crystal  space group  case  functional  remark  result  measured
monoclinic Hf4TiN5  #12  -  SCAN  -  average volume per atom 11 Å3/atom  -
tetragonal Rh2Ni3Al10  #123  (001) plane strained biaxially by +4.5%  revPBE  -  DOS within ~0.4 eV of E_F 0.407 states/eV per atom  -
monoclinic AlNbO4  C2/m  +0.5% uniaxial strain along [100]  GGA-PBE  doubtful  hole eff. mass (directional harmonic avg.) 3.088 m_e  -
SnSi2CGe2  Cm  +2.4% biaxial strain in the (001) plane, other dimensions held  r2SCAN meta-GGA  -  average nearest-neighbour interatomic distance 2.173 angstrom; shortest Si–neighbor distance in the first coordination shell 1.916 angstrom; maximum first-shell Si–neighbour separation r_max 2.123 angstrom  -
cubic SrTiO3  -  (111)-plane biaxial strain: +2%, cell clamped out of plane  GW (G0W0 from LDA)  -  computed energy gap 3.1 eV  unstrained SrTiO3 (Pm-3m): band gap 3.2 eV (bulk)
hexagonal WMoS2Se2  #187  (0001) plane strained biaxially by -1%  GFN1-xTB (tight binding)  doubtful: it relaxed to a cell whose proportions differ from the given one's by over 8%; without LO-TO splitting  ω_max(Γ) 403 cm⁻¹  -
ScBi2SbTe6  R3m  +2.4% biaxial strain in the (0001) plane  DFT-LDA  -  hole eff. mass (directional harmonic avg.) 0.123 m_e  -
HfTiVN3  P3m1  +1.6% biaxial strain in the (10-10) plane  r2SCAN meta-GGA  doubtful  strain energy 8.369 meV atom⁻¹  -
monoclinic Ti3Sn3S2O2  #5  -  GGA-PBE  -  density 5.411 g/cm3; average nearest-neighbour interatomic distance 2.260 angstrom; unit-cell parameter a 9.767 angstrom; b-axis lattice constant 6.821 angstrom; length of lattice vector c 6.216 angstrom; angle β between the conventional lattice vectors a and c 118.0 deg  -
LaScTa2O8  Cm  -1% uniaxial strain along [100]  GGA-PBEsol  doubtful  CBM effective mass 1.52 m_e  -
L12 TaIr3  -  -  PET-OMat-S (machine-learned potential)  -  longitudinal wave speed c_L in a polycrystal 5.254 km s⁻¹; polycrystalline shear wave velocity 3.101 km s⁻¹; Debye temperature Θ_D from the average sound velocity 413.8 K  -
Al2AsSb  P3m1  -  GGA-PBEsol  -  unit-cell parameter a 4.172 angstrom; length of lattice vector c 6.880 angstrom; density 4.013 g/cm3; average nearest-neighbour interatomic distance 2.519 angstrom  -
fluorite-type CoSi2  -  -  RPBE  -  average volume per atom 13 Å3/atom  volume 12.87 Å³/atom (diffraction)
MnPTe3  C2/m  -  rev-vdW-DF2  -  formation energy per atom 0.0 eV/atom  -
tetragonal YNi9Ga4  #140  -  GGA-PBE  -  average volume per atom 13 Å3/atom  -
tetragonal BaPbO2S  #123  -  GGA-PBE  -  unit-cell parameter a 4.428 angstrom; length of lattice vector c 5.233 angstrom; density 6.612 g/cm3; average nearest-neighbour interatomic distance 2.478 angstrom; shortest Pb–neighbor distance in the first coordination shell 2.214 angstrom; maximum first-shell Pb–neighbour separation r_max 2.214 angstrom  -